Simulation summary

We ran r²SCAN+rVV10 on orthorhombic indium(I) tetrafluoroborate (space group Pnma, orthorhombic) and found that its G is 5 GPa and its tensile modulus is 15 GPa.
When cubic La$_3$Y$_2$Al$_3$O$_{12}$ (space group Ia-3d, cubic) is calculated with DFT (PBEsol), the G is 68 GPa and the tensile modulus is 175 GPa.
We ran r²SCAN+rVV10 on trigonal Be$_8$Hf$_9$Te$_8$ (space group P-3m1, trigonal) and found that its G is 45 GPa and its tensile modulus is 111 GPa.
When tetragonal MgBeS$_2$ (space group I-42d, tetragonal) is calculated with r²SCAN+rVV10, the G is 36 GPa and the tensile modulus is 92 GPa.
When hexagonal Y$_3$CoSi$_4$ (space group P-62c, hexagonal) is calculated with r2SCAN meta-GGA, the G is 45 GPa and the tensile modulus is 115 GPa.
We ran r²SCAN+rVV10 on KTcO4 (space group Pbcn) and found that its G is 10 GPa and its tensile modulus is 26 GPa.
When orthorhombic SrNb$_2$Se$_4$ (space group P2$_1$2$_1$2$_1$, orthorhombic) is calculated with r²SCAN+rVV10, the G is 36 GPa and the tensile modulus is 91 GPa.
When orthorhombic LaPrNi$_8$Ru$_2$ (space group C222, orthorhombic) is calculated with r2SCAN meta-GGA, the G is 57 GPa and the tensile modulus is 151 GPa.
When tetragonal LaAl$_3$SiC$_4$ (space group I4/m, tetragonal) is calculated with r2SCAN meta-GGA, the G is 118 GPa and the tensile modulus is 286 GPa.
When orthorhombic Na$_2$LiSn$_3$N$_3$ (space group Cmc2$_1$, orthorhombic) is calculated with r²SCAN+rVV10, the G is 34 GPa and the tensile modulus is 85 GPa.
When rhombohedral Rb$_6$OSeF$_2$ (space group R-3, rhombohedral) is calculated with r2SCAN meta-GGA, the G is 6 GPa and the tensile modulus is 15 GPa.
We ran DFT (PBEsol) on Ta8Pt2C7 (space group P-3m1) and found that its G is 138 GPa and its tensile modulus is 361 GPa.
When Ba3NiO4 (space group R-3) is calculated with r²SCAN+U+rVV10, the G is 36 GPa and the tensile modulus is 95 GPa.
We ran r2SCAN meta-GGA on tetragonal MgRh$_4$ZnTe$_2$ (space group P4mm, tetragonal) and found that its G is 22 GPa and its tensile modulus is 56 GPa.
We ran r2SCAN meta-GGA on rhombohedral KNiCu$_5$AlAs$_2$ (space group R3m, rhombohedral) and found that its G is 30 GPa and its tensile modulus is 79 GPa.
When Mn8Pt7Be (space group I4/mmm) is calculated with r2SCAN meta-GGA, the G is 81 GPa and the tensile modulus is 209 GPa.
We ran r2SCAN meta-GGA on CoNiGeAs (space group Pmn21) and found that its G is 77 GPa and its tensile modulus is 198 GPa.
When monoclinic Li$_3$Zn$_2$SbO$_6$ (space group C2/m, monoclinic) is calculated with r2SCAN meta-GGA, the G is 60 GPa and the tensile modulus is 154 GPa.
We ran r2SCAN meta-GGA on cubic Fe$_{12}$Al$_4$C$_3$ (space group Im-3m, cubic) and found that its G is 89 GPa and its tensile modulus is 224 GPa.
When tetragonal BaIrSi (space group P4/nmm, tetragonal) is calculated with DFT (PBEsol), the G is 23 GPa and the tensile modulus is 56 GPa.
When orthorhombic ScInI$_6$ (space group Pnnm, orthorhombic) is calculated with r2SCAN meta-GGA, the G is 3 GPa and the tensile modulus is 9 GPa.
We ran DFT (PBEsol) on trigonal TaNbC (space group P3m1, trigonal) and found that its G is 119 GPa and its tensile modulus is 308 GPa.
We ran r2SCAN meta-GGA on Ca4AlSi3 (space group Imm2) and found that its G is 39 GPa and its tensile modulus is 94 GPa.
Experimentally, MgFe2O4 (alloy, Fd-3m) has a shear modulus of 80.1 GPa (ultrasonics at 300 MPa). We ran r²SCAN+U+rVV10 on rhombohedral magnesium ferrite (space group R-3m, rhombohedral) and found that its G is 48.9 GPa and its tensile modulus is 132 GPa.
We ran r2SCAN meta-GGA on tetragonal ordered Hf$_{0.5}$Ti$_{0.5}$O$_2$ (space group I4$_1$md, tetragonal) and found that its G is 108 GPa and its tensile modulus is 280 GPa.
We ran r²SCAN+D4 on Ta4VO5(AsO4)5 (space group P4/n) and found that its G is 64 GPa and its tensile modulus is 151 GPa.
When orthorhombic KW$_4$N$_6$ (space group Pmm2, orthorhombic) is calculated with r2SCAN meta-GGA, the G is 72 GPa and the tensile modulus is 187 GPa.
We ran r2SCAN meta-GGA on orthorhombic Pt$_4$InGe$_3$ (space group Cmc2$_1$, orthorhombic) and found that its G is 55 GPa and its tensile modulus is 147 GPa.
We ran r2SCAN meta-GGA on orthorhombic Nd$_3$Cu$_4$Ge$_4$ (space group Immm, orthorhombic) and found that its G is 59 GPa and its tensile modulus is 148 GPa.
We ran r2SCAN meta-GGA on orthorhombic Ho$_2$AlGe$_2$ (space group Immm, orthorhombic) and found that its G is 57 GPa and its tensile modulus is 141 GPa.
We ran r²SCAN+rVV10 on rhombohedral Ga$_2$Al$_2$Ge$_3$SiSe$_4$ (space group R3m, rhombohedral) and found that its G is 24 GPa and its tensile modulus is 59 GPa.
When cubic Bi$_3$Al$_5$O$_{12}$ (space group Ia-3d, cubic) is calculated with r²SCAN+rVV10, the G is 89 GPa and the tensile modulus is 229 GPa.